| Compound | Symmetry | Theory | Incompressibility [GPa] | measured |
|---|---|---|---|---|
| CoBe$_2$ | I4/mmm | r2SCAN | 179 | - |
| ScCuIn$_2$ | I4/mmm | r2SCAN | 81 | - |
| orthorhombic perovskite CaCrO$_3$ | - | r2SCAN+U | 196 | bulk modulus 189 GPa (perovskite, 298 K, high-pressure x-ray diffraction) |
| B2 LuRh | - | r2SCAN | 135 | - |
| Nb4InC2 | Cmcm | r2SCAN | 204 | - |
| Zr$_3$WN$_6$ | Cmc2$_1$ | r2SCAN+rVV10 | 195 | - |
| ilmenite-type sodium manganese trichloride | - | r2SCAN+U | 31 | - |
| SmTaN₂ | P6₃/mmc | r2SCAN | 251 | - |
| skippenite (Bi2TeSe2) | R-3m | r2SCAN+D4 | 31 | - |
| orthorhombic dinickel germanide | - | r2SCAN | 185 | - |
| SrAl$_2$Si$_2$ | P$\bar{3}$m1 | r2SCAN | 64 | bulk modulus 64 GPa (alpha, trigonal CaAl2Si2-type, powder, 300 K, high-pressure synchrotron XRPD) |
| V$_3$Al$_2$B$_2$ | Cmmm | r2SCAN | 160 | - |
| Ru$_3$Os | P6$_3$/mmc | PBEsol | 370 | - |
| CuGe12Si16P3 | P1 | r2SCAN | 86 | - |
| Hf$_4$MnN$_2$ | Cmcm | r2SCAN | 176 | - |
| Bi$_2$In$_2$Se$_5$ | P$\bar{3}$m1 | r2SCAN+rVV10 | 40 | - |